{"compound": "Bi4SbO4I", "space_group": "C2/m, monoclinic", "method": "SevenNet-0 (machine-learned potential)", "remark": "without LO-TO splitting", "maximum zone-center phonon frequency (no LO-TO splitting) [1/cm]": 360}
{"compound": "Zr3Te2S", "space_group": "R32, rhombohedral", "method": "DFT-PBE", "remark": "without LO-TO splitting", "maximum zone-center phonon frequency (no LO-TO splitting) [1/cm]": 249}
{"compound": "MoGe2C3", "space_group": "P63mc, hexagonal", "method": "PET-OMat-S (machine-learned potential)", "remark": "without LO-TO splitting", "maximum zone-center phonon frequency (no LO-TO splitting) [1/cm]": 673}
{"compound": "ScNbH2", "space_group": "Pmmm, orthorhombic", "system": "+1.6% strain applied along the [100] axis", "method": "DFT-PBEsol", "remark": "without LO-TO splitting", "maximum zone-center phonon frequency (no LO-TO splitting) [1/cm]": 1438}
{"compound": "Nb5SiC6", "space_group": "P31m", "method": "MACE-MPA-0 (machine-learned potential)", "remark": "without LO-TO splitting", "maximum zone-center phonon frequency (no LO-TO splitting) [1/cm]": 538}
{"compound": "PbSnO2", "system": "freestanding sheet, biaxial in-plane strain ε = +1%", "method": "PET-MAD-S 1.6 (machine-learned potential)", "remark": "without LO-TO splitting", "maximum zone-center phonon frequency (no LO-TO splitting) [1/cm]": 490}
{"compound": "Ni6CSn2", "space_group": "P-62m", "method": "DFT-PBE", "remark": "without LO-TO splitting", "maximum zone-center phonon frequency (no LO-TO splitting) [1/cm]": 373}
{"compound": "cadmium chloride (CdCl2)", "space_group": "R-3m, rhombohedral", "system": "(0001) biaxial strain, ε = -1.5%", "method": "rev-vdW-DF2", "remark": "without LO-TO splitting", "maximum zone-center phonon frequency (no LO-TO splitting) [1/cm]": 228}
{"compound": "frankdicksonite (barium fluoride)", "method": "DFT-PBEsol", "remark": "without LO-TO splitting", "maximum zone-center phonon frequency (no LO-TO splitting) [1/cm]": 246, "experiment": "highest zone-centre phonon = 240.9 cm⁻¹ (fluorite, single crystal, 300 K, Raman spectroscopy)"}
{"compound": "ZrSiS", "space_group": "P4/nmm", "method": "PET-MAD-S 1.6 (machine-learned potential)", "remark": "without LO-TO splitting", "maximum zone-center phonon frequency (no LO-TO splitting) [1/cm]": 325, "experiment": "highest zone-centre phonon = 347 cm⁻¹ (tetragonal PbFCl-type, single crystal, 300 K, Raman spectroscopy)"}
{"compound": "SrAlSi", "space_group": "P-6m2, hexagonal", "method": "DFT-r2SCAN", "remark": "without LO-TO splitting", "maximum zone-center phonon frequency (no LO-TO splitting) [1/cm]": 435}
{"compound": "Ba3LaSi8", "space_group": "Cmmm", "method": "SevenNet-l3i5 (machine-learned potential)", "remark": "without LO-TO splitting", "maximum zone-center phonon frequency (no LO-TO splitting) [1/cm]": 350}
{"compound": "GaBNAs", "space_group": "R3m", "method": "DFT (LDA)", "remark": "without LO-TO splitting", "maximum zone-center phonon frequency (no LO-TO splitting) [1/cm]": 930}
{"compound": "ordered HfSn0.5Si0.5O4", "space_group": "I-4m2, tetragonal", "system": "biaxially strained by +4.5% in the (100) plane, cell otherwise fixed", "method": "DFT-r2SCAN", "remark": "without LO-TO splitting", "maximum zone-center phonon frequency (no LO-TO splitting) [1/cm]": 856}
{"compound": "TiMoN2", "space_group": "P4/mmm, tetragonal", "method": "PET-OMat-S (machine-learned potential)", "remark": "without LO-TO splitting", "maximum zone-center phonon frequency (no LO-TO splitting) [1/cm]": 457}
{"compound": "KTlCl2", "space_group": "P-3m1, trigonal", "method": "DFT-PBEsol", "remark": "without LO-TO splitting", "maximum zone-center phonon frequency (no LO-TO splitting) [1/cm]": 156}
{"compound": "InTe", "system": "sheet, +2% biaxial strain in its plane", "method": "PET-OMat-S (machine-learned potential)", "remark": "without LO-TO splitting", "maximum zone-center phonon frequency (no LO-TO splitting) [1/cm]": 187}
{"compound": "Be", "space_group": "P63/mmc", "system": "at 16 GPa", "method": "PET-OMAD-S (machine-learned potential)", "remark": "without LO-TO splitting", "maximum zone-center phonon frequency (no LO-TO splitting) [1/cm]": 817}
{"compound": "RbN2", "space_group": "I4/mmm, tetragonal", "system": "(100) biaxial strain, ε = +0.75%", "method": "PET-OMat-S (machine-learned potential)", "remark": "without LO-TO splitting", "maximum zone-center phonon frequency (no LO-TO splitting) [1/cm]": 1939}
{"compound": "CsNiCl3-type cesium cadmium bromide", "method": "DFT-PBE", "remark": "without LO-TO splitting", "maximum zone-center phonon frequency (no LO-TO splitting) [1/cm]": 169}
{"compound": "wurtzite GaN", "space_group": "P63mc", "system": "-1% biaxial strain in the (0001) plane", "method": "DFT-PBEsol", "remark": "without LO-TO splitting", "maximum zone-center phonon frequency (no LO-TO splitting) [1/cm]": 686, "experiment": "unstrained GaN (P63mc): highest zone-centre phonon = 692 cm⁻¹ (300 K, inelastic x-ray scattering)"}
{"compound": "ZrSi3O8", "space_group": "P3, trigonal", "method": "DFT-PBE", "remark": "without LO-TO splitting", "maximum zone-center phonon frequency (no LO-TO splitting) [1/cm]": 1190}
{"compound": "CsAgF2", "space_group": "R-3m, rhombohedral", "method": "PET-MAD-S 1.6 (machine-learned potential)", "remark": "without LO-TO splitting", "maximum zone-center phonon frequency (no LO-TO splitting) [1/cm]": 250}
{"compound": "alpha-quartz silica", "system": "(0001) biaxial strain, ε = +2%", "method": "DFT-PBEsol", "remark": "without LO-TO splitting", "maximum zone-center phonon frequency (no LO-TO splitting) [1/cm]": 1147, "experiment": "unstrained SiO2 (P3221): highest zone-centre phonon = 1157 cm⁻¹ (1.5 K, infrared reflectivity fit)"}